{"compound": "orthorhombic ScZr2PdCu2Al3", "space_group": "Amm2", "method": "SCAN+rVV10", "volume per atom [A^3/atom]": 16.6}
{"compound": "CdZrZnSn", "space_group": "Pmmm", "method": "PET-MAD-S 1.6 (machine-learned potential)", "heat of formation [eV atom⁻¹]": -0.30}
{"compound": "orthorhombic SrCaCdAsSb", "space_group": "Cmc2_1", "method": "vdW-DF-cx", "volume per atom [A^3/atom]": 28.5}
{"compound": "double perovskite Sr2AlTaO6", "space_group": "Fm-3m", "system": "at 10 gigapascals", "method": "r2SCAN", "volume per atom [A^3/atom]": 11.3}
{"compound": "tetragonal BaNiRhP2", "space_group": "I-4m2", "method": "PBEsol", "c33 [GPa]": 118.7, "c44 [GPa]": 40.79, "ν_H": 0.352, "polycrystalline longitudinal sound velocity [km/s]": 4.341, "shear sound speed (polycrystalline) [km/s]": 2.077, "θ_D^el [K]": 262.9}
{"compound": "AuZn2AlTe4", "space_group": "I-42m", "method": "PBEsol", "c13 [GPa]": 44.10, "c33 [GPa]": 71.58, "c44 [GPa]": 30.05, "ν_H": 0.318, "polycrystalline longitudinal sound velocity [km/s]": 3.633, "shear sound speed (polycrystalline) [km/s]": 1.878}
{"compound": "orthorhombic NaLiCa2AsP", "space_group": "Pmm2", "system": "superlattice with a 1 + 1 repeat", "method": "r2SCAN", "average ε_∞": 5.644, "static refractive index n(0) averaged over directions": 2.376}
{"compound": "tetragonal Nb3TiMo4", "space_group": "P4/mmm", "method": "MACE-MPA-0 (machine-learned potential)", "heat of formation [eV atom⁻¹]": -0.11}
{"compound": "α-SnO", "space_group": "P4/nmm", "system": "-2% [110] uniaxial strain", "method": "HSE06+D3(BJ)", "lowest optical phonon frequency at Γ (imaginary shown as negative) [cm⁻¹]": 120.5}
{"compound": "monoclinic WSeTe", "space_group": "C2/m", "system": "(100) plane strained biaxially by -3%, remaining dimensions unchanged", "method": "r2SCAN+D3(BJ)", "calculated band gap [eV]": 0.00}
{"compound": "Zr2B", "space_group": "R3m", "method": "PBEsol", "electronic density of states near the Fermi level (within about 0.2 eV) [states/eV per atom]": 0.797, "polarization-averaged intraband plasma energy [eV]": 3.370, "ħω_p,ab [eV]": 3.904, "unscreened plasma frequency along c [eV]": 1.895, "product of resistivity and electron mean free path, averaged over directions [10⁻¹⁶ Ω m²]": 14.53, "product of resistivity and electron mean free path in the ab plane [10⁻¹⁶ Ω m²]": 11.10}
{"compound": "L12 NbZn3", "space_group": "Pm-3m", "method": "PBEsol", "remark": "without LO-TO splitting", "maximum zone-center phonon frequency (no LO-TO splitting) [cm⁻¹]": 249}
{"compound": "trigonal HfTaNbC3", "space_group": "P-3m1", "method": "PET-OMat-S (machine-learned potential)", "VRH shear modulus G [GPa]": 179.4, "VRH Young's modulus [GPa]": 442.0, "c11 [GPa]": 503.5, "c12 [GPa]": 145.6, "c13 [GPa]": 175.8, "c33 [GPa]": 473.3}
{"compound": "CdVO3", "space_group": "Cmcm", "method": "r2SCAN", "heat of formation [eV atom⁻¹]": -2.10}
{"compound": "SiS2", "space_group": "Pna21", "method": "HISS", "calculated band gap [eV]": 4.78}
{"compound": "hexagonal CaNiCu4", "space_group": "P-6m2", "method": "PBEsol", "product of resistivity and electron mean free path in the ab plane [10⁻¹⁶ Ω m²]": 13.98, "out-of-plane (c-axis) ρλ product [10⁻¹⁶ Ω m²]": 12.02, "ν_H": 0.293, "polycrystalline longitudinal sound velocity [km/s]": 5.241, "shear sound speed (polycrystalline) [km/s]": 2.836, "θ_D^el [K]": 390.0}
{"compound": "orthorhombic Ni5Al3", "space_group": "Cmmm", "system": "+1% (010) biaxial strain", "method": "EAM (force field)", "ΔE vs. the undeformed cell [meV per atom]": 2.000, "average of the two in-plane principal stresses (tension taken as positive) [GPa]": 2.824}
{"compound": "Ga5P3Sb2", "space_group": "R3m", "system": "-0.8% uniaxial strain along [11-20]", "method": "SevenNet-0 (machine-learned potential)", "lowest optical phonon frequency at Γ (imaginary shown as negative) [cm⁻¹]": 28.27}
{"compound": "tetragonal LaZnGa2Al4", "space_group": "P4/mmm", "method": "r2SCAN+SOC", "volume per atom [A^3/atom]": 19.3}
{"compound": "CrGa2O4", "space_group": "P-3m1", "method": "r2SCAN+rVV10", "remark": "without LO-TO splitting", "maximum zone-center phonon frequency (no LO-TO splitting) [cm⁻¹]": 604}
{"compound": "tetragonal CdSiN2", "space_group": "I-42d", "system": "at 5 gigapascals", "method": "LDA", "total (electronic + ionic) dielectric constant": 10.4}
{"compound": "cubic GaNbO4", "space_group": "F-43m", "system": "+0.75% [110] uniaxial strain", "method": "r2SCAN", "average ε_∞": 2.351, "static refractive index n(0) averaged over directions": 1.533}
{"compound": "baddeleyite-type TiO2", "space_group": "P2_1/c", "system": "+4.5% [100]/[010] shear strain", "method": "r2SCAN", "calculated band gap [eV]": 2.69, "experiment": "unstrained TiO2 (phase not stated): band gap 3.0 eV (bulk)"}
{"compound": "Mo2GaC MAX phase", "space_group": "P6_3/mmc", "system": "-1% [1-100] uniaxial strain", "method": "HSE06", "calculated band gap [eV]": 0.00, "experiment": "unstrained Mo2GaC (P63/mmc): band gap 0 eV (a metal, no gap)"}